According to revTPSS, tetragonal thallium monoselenide has a formation energy from the elements of -0.29 eV atom⁻¹. In experiments on TlSe (I4/mcm), the formation enthalpy is -61.3 kJ/mol (298 K).

According to HSE, CaTi2O4-type magnesium chromite has a formation energy from the elements of -2.44 eV atom⁻¹. In the lab, MgCr2O4 (Fd-3m) shows a formation enthalpy of -426.3 kcal/mol (298 K).

According to r2SCANh, antiperovskite MgNi3C has a magnetic moment of 0.17 μ_B/atom.

According to HSE, perovskite potassium magnesium fluoride [#221] has a theoretical band gap of 9.46 eV.

At the GGA-PBE level, ZnWO4 (zinc tungstate) [#13] (remark: the highest of several in any direction) shows a Γ-point LO phonon wavenumber of 858 1/cm.

According to r2SCAN, corrected for spin-orbit coupling, Ag2WO4 (silver tungstate) [#34] has a theoretical band gap of 1.81 eV. In experiments on it, the optical gap is 3.22 eV (at an unstated temperature, on a commercial sample).

At the vdW-DF-cx level, rock-salt silver fluoride [#225] (remark: the same as without the splitting, since it is a metal in vdW-DF-cx) shows a highest zone-center phonon frequency with LO-TO splitting of 191 1/cm. When it is measured, the zone-centre LO phonon is 9.6 THz (NaCl structure).

At the LAK level, pyrochlore neodymium zirconate shows a length of lattice vector a of 10.800 Å. In the lab, Nd2Zr2O7 (Fd-3m) shows a = 10.648 Å (pyrochlore).

According to r2SCAN+rVV10, Ba6Al4(B6O13)(B6O14)(BO3)2 [P-1] has a volume of 12.4 Å^3/atom. Measurements on Ba6Al4(B6O13)(B6O14)(BO3)2 (P-1) find a volume of 12.44 Å³/atom (290 K, diffraction).

At the r2SCANh level, EuAuSb [P63/mmc] shows a volume of 27.2 Å^3/atom. In the lab, EuAuSb (P63/mmc) shows a volume of 26.70 Å³/atom (diffraction).

At the r2SCAN+rVV10 level, LiCa3OsO6 [R-3c] shows a longitudinal acoustic velocity (v_L) of 6.22 km/s, a shear wave velocity of 3.51 km/s and a Θ_D of 508 K.

According to HSE06+D3, V [Im-3m] has a magnetic moment of 0.66 μ_B/atom.

According to rev-vdW-DF2, rock-salt lead telluride has a length of lattice vector a of 6.518 Å. In experiments on it, a = 6.461 Å (single crystal, undoped).

According to B3LYP, LiNO3 (lithium nitrate) [#167] has a length of lattice vector a of 4.722 Å and a c of 15.389 Å. When it is measured, a = 4.68, c = 15.23 Å (G0_1 type).

According to revPBE+D3, cubic double perovskite barium zinc tungstate has an ε(0) of 34.2. Experimentally, Ba2ZnWO6 (Fm-3m) has a static permittivity of 29.1 (ceramic, at 6.8 GHz, sintered at 1330 C).

According to r²SCAN, CeIn3 [#221] has a volume of 25.9 Å^3/atom. In experiments on it, the volume is 25.80 Å³/atom (diffraction).

According to HSE, Cu2MnAl Heusler alloy [#225] has a magnetic moment of 1.04 μ_B/atom. As measured, it has a saturation moment per atom of 1 μB (L2_1 (Heusler), approximate, per Mn atom, fully ordered, extrapolated to 0 K).

At the PBE0 level, cadmium chromium selenide spinel shows a Θ_D of 272 K. As measured, it has a Debye temperature of 360 K (spinel, 90 K).

According to vdW-DF-cx, half-Heusler DyNiSb has a volume of 20.5 Å^3/atom. When it is measured, the volume is 20.92 Å³/atom (diffraction).

According to vdW-DF-cx, RbOs2O6 [Fd-3m] has a magnetic moment of 0.00 μ_B/atom.

At the revPBE level, marokite (CaMn2O4) shows a length of lattice vector a of 3.304 Å, a b lattice parameter of 10.221 Å and a c of 9.755 Å. As measured, it has a = 3.149, b = 9.98, c = 9.66 Å (280 K, diffraction, on the paper's own axes).

At the rev-vdW-DF2 level, antiferroelectric orthorhombic sodium niobate [#57] shows a theoretical E_g (direct) of 2.19 eV. In the lab, NaNbO3 (Pbcm) shows a smallest direct gap of 4.45 eV (295 K, spectroscopic ellipsometry).

According to HSE06 with spin-orbit coupling, BaPd(IO3)4 [#1] (at the r2SCAN geometry) has a theoretical band gap of 3.76 eV. Experiment gives BaPd(IO3)4 (P1) a band gap of 1.97 eV (UV-vis diffuse reflectance).

At the revPBE level, Na2W2O7 (sodium ditungstate) [#64] shows an electronic contribution to the dielectric constant of 3.06.